Experiment gives BiOCl (P4/nmm) a volume of 18.59 Å³/atom (diffraction).
Task: estimate the GGA-PBE result for bismoclite (bismuth oxychloride).
Answer: V/N 20.8 Å3/atom

Measurements on Co2FeGa (Fm-3m) find a volume of 11.80 Å³/atom (diffraction).
Task: estimate the GGA-PBEsol result for the Co-Fe-Ga compound Co2FeGa [Fm-3m, No. 225].
Answer: V/N 11.2 Å3/atom

When NaCrSi2O6 (C2/c) is measured, the volume is 10.50 Å³/atom (297 K, diffraction).
Q: What does r²SCAN give for NaCrSi2O6 [C2/c]?
A: The V/N is 10.5 Å3/atom.

Experiment gives IrSi (Pnma) a volume of 13.99 Å³/atom (diffraction).
Task: estimate the revPBE+D3 result for orthorhombic iridium monosilicide.
Answer: V/N 13.7 Å3/atom